- potassium monophosphide (KP) (P2₁2₁2₁, No. 19), Si_P defect (6-fold site), 1/16 substitution: r²SCAN+D3(BJ)-ATM calculated gap between the highest occupied and lowest unoccupied levels 0.515 eV
- ordered Sr₂NiPt₃Si₃.₅Ge₀.₅ (I4̄2m, No. 121): r²SCAN volume per atom 18 Å³ per atom
- MgNi₄P₂ (P4₂/mnm, No. 136), V_Ni[0] defect, 28-atom supercell: HSE06 DOS within ~0.4 eV of EF 0.374 states/eV per atom
- ordered Hf₀.₅Zr₀.₅S₁.₂₅Se₀.₇₅ (P3m1, No. 156), Liᵢ[0] defect, 36-atom supercell, elemental reference states: r²SCAN+D3(BJ) defect formation enthalpy ΔHf -1.8 eV
- chalcopyrite cadmium tin phosphide: Hartree-Fock calculated largest energy gap near the Fermi level 6.791 eV, calculated gap between the highest occupied and lowest unoccupied levels 6.791 eV; vs experimental value: band gap 1.17 eV
- Y₃Ga₂SnGe (Cm, No. 8): PBEsol formation enthalpy -0.8 eV per atom
- Sr2CoGe2O7 (P-421m), neutral O vacancy (next to 1 Co and 1 Ge), 48-atom cell: r²SCAN M_tot per cell 12 μB, maximum spin magnetic moment on a single atom 2.543 μB
- Ni6AuIn3Sn2 (Pmm2): r²SCAN DOS within ~0.4 eV of EF 0.598 states/eV per atom